Computed values

DFT (PBEsol) predicts that trigonal IrCo2 intermetallic in P-3m1 (biaxially strained by -0.8% in the (0001) plane) has a lattice parameter a of 2.589 Å, a unit-cell edge length c of 12.20 Å, a ρ_calc of 14.55 g/cc, an average nearest-neighbour interatomic distance of 2.466 Å, a shortest bond length from Ir to its first coordination sphere of 2.563 Å and a largest Ir–ligand distance in the first coordination shell of 2.738 Å. DFT (PBEsol) predicts that orthorhombic silicon dioxide in Ima2 has a lattice parameter a of 9.853 Å, a lattice constant b of 8.622 Å, a unit-cell edge length c of 5.144 Å, a ρ_calc of 1.827 g/cc, an average nearest-neighbour interatomic distance of 1.616 Å and a shortest bond length from O to its first coordination sphere of 1.609 Å. Experimentally, SiO2 (hexagonal) has a density of 2650 kg/m³ (298 K). DFT (PBEsol) gives tetragonal Sr6CN2Te in P4/mmm (at 3 GPa) a lattice parameter a of 4.914 Å, a unit-cell edge length c of 9.917 Å, a ρ_calc of 4.808 g/cc, an average nearest-neighbour interatomic distance of 2.654 Å, a shortest bond length from Sr to its first coordination sphere of 2.455 Å and a largest Sr–ligand distance in the first coordination shell of 2.504 Å. DFT-LDA predicts that rhombohedral nickel platinum fluoride NiPtF6 in R-3 has a lattice parameter a of 4.767 Å, a unit-cell edge length c of 13.45 Å, a ρ_calc of 6.920 g/cc, an average nearest-neighbour interatomic distance of 1.928 Å, a shortest bond length from Ni to its first coordination sphere of 1.925 Å and a largest Ni–ligand distance in the first coordination shell of 1.925 Å. Measurements on it find a = 5.005 Å (X-ray diffraction) and a density of 6.35 g/cm³ (LiSbF6 type, powder). r2SCAN meta-GGA predicts that tetragonal barium titanium tin oxide Ba2TiSnO6 in P4/mmm (biaxially strained by -2% in the (110) plane) has a lattice parameter a of 5.729 Å, a unit-cell edge length c of 3.997 Å, a ρ_calc of 6.804 g/cc, an average nearest-neighbour interatomic distance of 2.148 Å, a shortest bond length from Ti to its first coordination sphere of 1.939 Å and a largest Ti–ligand distance in the first coordination shell of 2.012 Å. DFT (PBEsol) gives B3As2Sb in P3m1 (-0.8% uniaxial strain along [0001]) a lattice parameter a of 3.495 Å, a unit-cell edge length c of 8.495 Å, a ρ_calc of 5.619 g/cc, an average nearest-neighbour interatomic distance of 2.083 Å, a shortest bond length from As to its first coordination sphere of 2.039 Å and a largest As–ligand distance in the first coordination shell of 2.122 Å. DFT (PBEsol) gives InAlPAs in R3m (+2% biaxial strain in the (0001) plane) a lattice parameter a of 4.154 Å, a unit-cell edge length c of 19.86 Å, a ρ_calc of 4.157 g/cc, an average nearest-neighbour interatomic distance of 2.482 Å, a shortest bond length from Al to its first coordination sphere of 2.445 Å and a largest Al–ligand distance in the first coordination shell of 2.484 Å. PBE+D3(BJ) gives Sn2SSe3 in P3m1 (-2.25% biaxial strain in the (0001) plane) a lattice parameter a of 3.712 Å, a unit-cell edge length c of 12.17 Å, a ρ_calc of 5.790 g/cc, an average nearest-neighbour interatomic distance of 2.663 Å, a shortest bond length from S to its first coordination sphere of 2.601 Å and a largest S–ligand distance in the first coordination shell of 2.601 Å. DFT (PBE) predicts that hexagonal lanthanum chromium germanide LaCrGe3 in P6_3/mmc (biaxially strained by +3% in the (11-20) plane) has a lattice parameter a of 6.329 Å, a unit-cell edge length c of 5.931 Å, a ρ_calc of 6.751 g/cc, an average nearest-neighbour interatomic distance of 2.654 Å, a shortest bond length from Ge to its first coordination sphere of 2.539 Å and a largest Ge–ligand distance in the first coordination shell of 2.679 Å. Experimentally, unstrained LaCrGe3 (P63/mmc) has a = 6.2, c = 5.766 Å (295 K, diffraction). DFT (PBE) predicts that rhombohedral In7P5As2 in R3m (biaxially strained by +1.5% in the (0001) plane) has a lattice parameter a of 4.324 Å, a unit-cell edge length c of 72.44 Å, a ρ_calc of 4.706 g/cc, an average nearest-neighbour interatomic distance of 2.605 Å, a shortest bond length from As to its first coordination sphere of 2.660 Å and a largest As–ligand distance in the first coordination shell of 2.677 Å. PBE+U predicts that tetragonal sodium magnesium cobalt fluoride Na2MgCoF6 in P4/mmm has a lattice parameter a of 3.967 Å and a unit-cell edge length c of 8.088 Å. DFT (PBE) predicts that ErNi4Ge12 in Im-3 has a lattice parameter a of 8.382 Å. DFT (PBEsol) predicts that tetragonal HfCrFe2 intermetallic in P4/mmm (-1.2% [001] uniaxial strain) has a lattice parameter a of 2.811 Å, a unit-cell edge length c of 6.387 Å, a ρ_calc of 11.26 g/cc, an average nearest-neighbour interatomic distance of 2.466 Å, a shortest bond length from Hf to its first coordination sphere of 2.750 Å and a largest Hf–ligand distance in the first coordination shell of 2.811 Å. DFT (PBE) gives hexagonal CoBC in P-6m2 (at 1.5 GPa) a lattice parameter a of 2.733 Å, a unit-cell edge length c of 3.568 Å, a ρ_calc of 5.883 g/cc, an average nearest-neighbour interatomic distance of 1.846 Å, a shortest bond length from Co to its first coordination sphere of 2.382 Å and a largest Co–ligand distance in the first coordination shell of 2.382 Å. DFT (PBE) gives orthorhombic titanium orthosilicate in Pnc2 (biaxially strained by -3% in the (001) plane) a lattice parameter a of 4.614 Å, a lattice constant b of 4.271 Å, a unit-cell edge length c of 5.370 Å, a ρ_calc of 4.391 g/cc, an average nearest-neighbour interatomic distance of 1.761 Å and a shortest bond length from Si to its first coordination sphere of 1.705 Å. r2SCAN meta-GGA gives trigonal AuCuSn2 intermetallic in P3m1 (-1% [0001] uniaxial strain) a lattice parameter a of 4.267 Å, a unit-cell edge length c of 15.71 Å, a ρ_calc of 10.01 g/cc, an average nearest-neighbour interatomic distance of 2.652 Å, a shortest bond length from Sn to its first coordination sphere of 2.737 Å and a largest Sn–ligand distance in the first coordination shell of 2.846 Å. DFT (PBE) predicts that monoclinic rubidium potassium gold sulfide RbKAu6S4 in Cm (-1.5% [001] uniaxial strain) has a lattice parameter a of 20.53 Å, a lattice constant b of 4.453 Å, a unit-cell edge length c of 8.383 Å, a ρ_calc of 6.842 g/cc, an average nearest-neighbour interatomic distance of 2.497 Å and a shortest bond length from K to its first coordination sphere of 3.278 Å. DFT (PBEsol) gives 24R-carborundum (biaxially strained by -0.5% in the (0001) plane) a lattice parameter a of 3.066 Å, a unit-cell edge length c of 60.51 Å, a ρ_calc of 3.245 g/cc, an average nearest-neighbour interatomic distance of 1.879 Å, a shortest bond length from C to its first coordination sphere of 1.879 Å and a largest C–ligand distance in the first coordination shell of 1.893 Å. In experiments on unstrained SiC (27R, R3m), a = 3.073, c = 67.86 Å. In experiments on unstrained SiC (hexagonal, P63mc), the density is 3.21 g/cm³ (293 K). DFT (PBE) predicts that tetragonal strontium yttrium silicide SrY2Si2 in P4mm has a lattice parameter a of 5.182 Å, a unit-cell edge length c of 6.854 Å, a ρ_calc of 2.902 g/cc, an average nearest-neighbour interatomic distance of 2.865 Å, a shortest bond length from Si to its first coordination sphere of 2.777 Å and a largest Si–ligand distance in the first coordination shell of 3.028 Å. DFT (PBEsol) predicts that tetragonal trisodium vanadate in I-42m (biaxially strained by +0.8% in the (001) plane) has a lattice parameter a of 5.039 Å, a unit-cell edge length c of 9.405 Å, a ρ_calc of 2.558 g/cc, an average nearest-neighbour interatomic distance of 1.941 Å, a shortest bond length from V to its first coordination sphere of 1.722 Å and a largest V–ligand distance in the first coordination shell of 1.722 Å. Experiment gives unstrained Na3VO4 (cubic) a density of 2.722 g/cm³. r2SCAN meta-GGA predicts that tetragonal NaNb4O5F in P4/mmm has a lattice parameter a of 4.154 Å, a unit-cell edge length c of 8.237 Å, a ρ_calc of 5.767 g/cc, an average nearest-neighbour interatomic distance of 2.158 Å, a shortest bond length from F to its first coordination sphere of 2.137 Å and a largest F–ligand distance in the first coordination shell of 2.137 Å. PBE+D3(BJ) gives hexagonal indium gallium selenide InGaSe2 in P-6m2 a lattice parameter a of 3.896 Å, a unit-cell edge length c of 16.39 Å, a ρ_calc of 5.280 g/cc and an average nearest-neighbour interatomic distance of 2.556 Å. PBE+U gives TmV2F11 in I4/mcm a lattice parameter a of 8.593 Å and a unit-cell edge length c of 10.20 Å. DFT (PBEsol) predicts that monoclinic indium yttrium aluminum nitride In2YAl3N6 in Cm (biaxially strained by -1% in the (001) plane) has a lattice parameter a of 12.22 Å, a lattice constant b of 3.310 Å, a unit-cell edge length c of 7.902 Å, a ρ_calc of 5.168 g/cc, an average nearest-neighbour interatomic distance of 1.955 Å and a shortest bond length from Y to its first coordination sphere of 2.156 Å. DFT (PBEsol) gives rhombohedral molybdenum vanadium phosphide MoV4P5 in R-3m (at 8 GPa) a lattice parameter a of 3.321 Å, a unit-cell edge length c of 41.28 Å, a ρ_calc of 5.742 g/cc, an average nearest-neighbour interatomic distance of 2.344 Å and a ⟨d⟩ from the P site to its 6 NNs of 2.361 Å. DFT (PBE) gives orthorhombic Co2SiGe in Pmc2_1 (+0.8% [100] uniaxial strain) a lattice parameter a of 3.069 Å, a lattice constant b of 6.068 Å, a unit-cell edge length c of 5.358 Å, a ρ_calc of 7.274 g/cc, an average nearest-neighbour interatomic distance of 2.311 Å and a shortest bond length from Ge to its first coordination sphere of 2.334 Å. DFT (PBE) gives HfVB2 in P63/mmc a lattice parameter a of 3.406 Å and a unit-cell edge length c of 9.520 Å. r2SCAN meta-GGA gives tetragonal zirconium titanium oxide ZrTi3O8 in P-4m2 a lattice parameter a of 3.843 Å, a unit-cell edge length c of 9.893 Å, a ρ_calc of 4.124 g/cc and an average nearest-neighbour interatomic distance of 1.970 Å. PBE+U predicts that tetragonal EuRu8Zn3 intermetallic in I4_1/amd has a lattice parameter a of 10.36 Å and a unit-cell edge length c of 7.050 Å. DFT (PBEsol) gives monoclinic barium lanthanum niobium oxide Ba2LaNbO6 in C2/m (biaxially strained by -3% in the (100) plane) a lattice parameter a of 10.46 Å, a lattice constant b of 5.873 Å, a unit-cell edge length c of 5.961 Å, a ρ_calc of 6.514 g/cc, an average nearest-neighbour interatomic distance of 2.145 Å and a shortest bond length from La to its first coordination sphere of 2.292 Å. DFT (PBEsol) predicts that tetragonal indium gallium nitride InGaN2 in P-4m2 (+1.5% [001] uniaxial strain) has a lattice parameter a of 3.318 Å, a unit-cell edge length c of 4.855 Å, a ρ_calc of 6.604 g/cc, an average nearest-neighbour interatomic distance of 2.016 Å, a shortest bond length from Ga to its first coordination sphere of 1.974 Å and a largest Ga–ligand distance in the first coordination shell of 1.974 Å. PBE+D3(BJ) gives VSnSe4 in P-3m1 a lattice parameter a of 3.648 Å, a unit-cell edge length c of 11.65 Å, a ρ_calc of 6.004 g/cc and an average nearest-neighbour interatomic distance of 2.612 Å.